1. Au2Lu (I4/mmm, tetragonal), on the r2SCAN structure: RPA energy of formation -0.83 eV per atom
2. L12 Pt3Er: r2SCAN+D3 energy of formation -1.16 eV per atom [observed: formation enthalpy -370 kJ/mol (give or take 0.019, by direct synthesis calorimetry)]
3. SnCdTl2Se4 (I-42m, tetragonal): AM05 energy of formation -0.43 eV per atom
4. AlHfAu2 (Fm-3m, cubic): revPBE+D3 energy of formation -0.50 eV per atom
5. SnGa4Ba4Se12 (P-421c, tetragonal): optB88-vdW energy of formation -1.23 eV per atom
6. lawrencite (FeCl2) (R-3m): vdW-DF2 energy of formation -1.00 eV per atom [observed: formation enthalpy -341.8 kJ/mol (298 K, review of thermochemical data)]
7. NbCuCs2Se4 (Fddd, orthorhombic): r2SCAN energy of formation -1.17 eV per atom
8. CuP2 (P21/c): revTPSS energy of formation -0.05 eV per atom [observed: formation enthalpy -121 kJ/mol (298.15 K)]
9. OsGe2 (osmium digermanide) (C2/m, monoclinic): r2SCAN-L energy of formation -0.02 eV per atom
10. Cs2CrO4 (caesium chromate) (Pnma, orthorhombic): optB88-vdW energy of formation -2.29 eV per atom [observed: formation enthalpy -341.57 kcal/mol (298 K)]
11. L12 PdCu3 (Pm-3m): PBE0 energy of formation -0.16 eV per atom
12. Pd2TiIn (Fm-3m): B3LYP energy of formation -0.64 eV per atom
13. CuLa3GeSe7 (P63, hexagonal): LDA energy of formation -1.42 eV per atom
14. RhPb (P6/mmm): PET-OMATPES (a learned potential that was trained on r2SCAN), at its own relaxed structure and not DFT's energy of formation -0.14 eV per atom [observed: formation enthalpy -33 kJ/mol (high-temperature direct synthesis calorimetry)]
15. VAu2 (Cmcm): SCAN energy of formation -0.31 eV per atom
16. RbSb (P212121): HSE06 energy of formation -0.49 eV per atom [observed: formation enthalpy -100 kJ/mol (298.15 K, National Bureau of Standards selected value)]
17. Y3Fe5O12 (Ia-3d): r2SCAN+D4 energy of formation -2.59 eV per atom [observed: formation enthalpy -2.58 eV/atom (cubic garnet, powder, 298 K, oxide melt drop solution calorimetry)]
18. orthorhombic iron disilicide: HSEsol energy of formation -0.18 eV per atom [observed: formation enthalpy -18.6 kcal/mol (298 K)]
19. BiCsGeS4 (P21/c, monoclinic): LAK energy of formation -0.78 eV per atom
20. spinel manganese thiochromite: BLYP energy of formation -0.78 eV per atom
21. Pb5S2I6 (C2/m, monoclinic): vdW-DF-cx energy of formation -0.59 eV per atom
22. HoRh2 (Fd-3m): SCAN energy of formation -0.85 eV per atom
23. La3S4 (I-43d): PBE energy of formation -2.17 eV per atom [observed: formation enthalpy -401 kcal/mol, or -2.48 eV/atom (298 K)]
24. InNaTe2 (I4/mcm, tetragonal): r2SCAN+D3 energy of formation -0.74 eV per atom
25. Cs2KMnF6 (Fm-3m): LAK energy of formation -3.16 eV per atom
26. CsGdHgSe3 (Cmcm): PBE energy of formation -1.26 eV per atom
27. BaMnF4 (barium manganese fluoride) (Cmc21, orthorhombic): r2SCAN energy of formation -3.56 eV per atom
28. cubic rubidium tetrahydroborate (F-43m, cubic): B3LYP energy of formation -0.48 eV per atom [observed: RbBH4 (Fm-3m): formation enthalpy -246 kJ/mol, or -0.425 eV/atom (298 K)]
29. DyFeO3 (dysprosium orthoferrite) (Pnma, orthorhombic): RPBE energy of formation -2.27 eV per atom [observed: formation enthalpy -1370 kJ/mol, or -2.839 eV/atom (298.15 K, solid-state electrochemical cells and DSC)]
30. Au2Tm (I4/mmm, tetragonal): HSE06, corrected for spin-orbit coupling energy of formation -0.91 eV per atom
31. Li2Mo2O11Se2 (Pmn21, orthorhombic): r2SCAN energy of formation -1.72 eV per atom
32. AuIn2 (Fm-3m): revPBE energy of formation -0.24 eV per atom [observed: formation enthalpy -18 kcal/mol, or -0.26 eV/atom (298.15 K)]